Calculations on monoclinic CdGe2MgN4 in #7 with HSE yield an atomic volume of 12.4 A^3/atom.

With r²SCAN, we obtain for orthorhombic perovskite calcium titanium oxide an atomic volume of 11.1 A^3/atom. Experiment gives CaTiO3 (Pnma) a volume of 11.17 Å³/atom (298 K, diffraction).

Calculations on monoclinic Ga11La6O28Ta in #5 with r²SCAN yield an atomic volume of 13.1 A^3/atom.

With r²SCAN, we obtain for tetragonal Cr3Ni12Zn in #123 an atomic volume of 11.0 A^3/atom.

With r²SCAN+rVV10, we obtain for MgTi4N5 in Immm a mean linear thermal expansion coefficient at 300 K within the full quasi-harmonic approximation (r2SCAN) of 7.8 10⁻⁶/K and a fraction of the positive contribution to thermal expansion canceled by modes with negative Grüneisen parameters at 300 K (r2SCAN) of 0.00 %.

Calculations on hexagonal Mg2O8Ti3 in #186 with r²SCAN yield an atomic volume of 10.9 A^3/atom.

With r²SCAN, we obtain for monoclinic gold(III) phosphate (AuPO4) in #15 a ΔEf of -1.43 eV per atom.

With r²SCAN+rVV10, we obtain for CrB11S12O54 in P1 a ΔEf of -1.76 eV per atom.

With r²SCAN, we obtain for La2ZnGaC2 in Cm a B0 of 73 GPa.

Calculations on a tetragonal F2OPb2(110) slab in #137 with r²SCAN yield a CBM depth below vacuum (semi-local functional) of 3.05 eV and a semilocal ionization energy of 6.44 eV.

Calculations on tetragonal GeH2O4Sr in #122 with a search for surface states (r²SCAN) yield a theoretical extension of empty surface states into the gap from the conduction band edge of 0.00 eV, a theoretical band gap narrowing due to occupied surface states of 0.67 eV and a theoretical part of the energy gap Eg taken up by surface states of 0.67 eV.

With r²SCAN, we obtain for orthorhombic Ru63Sn in #42 a B0 of 332 GPa.

With r²SCAN, we obtain for hexagonal C18GeRh17V36 in #187 an atomic volume of 11.4 A^3/atom.

With r²SCAN, we obtain for trigonal B18SrW5 in #156 a net magnetization of 0.00 μB/atom.

With r²SCAN, we obtain for interstitial Zn in α-NiS in P63/mmc (remark: with the framework broken) a Zn binding energy (one added atom) of -1.42 eV.

Calculations on monoclinic Ag2In2SSe3 in #5 with QSGW with the vertex yield a bandgap Eg (QSGW + vertex) of 1.49 eV and a vertex-corrected QSGW direct band gap of 1.49 eV.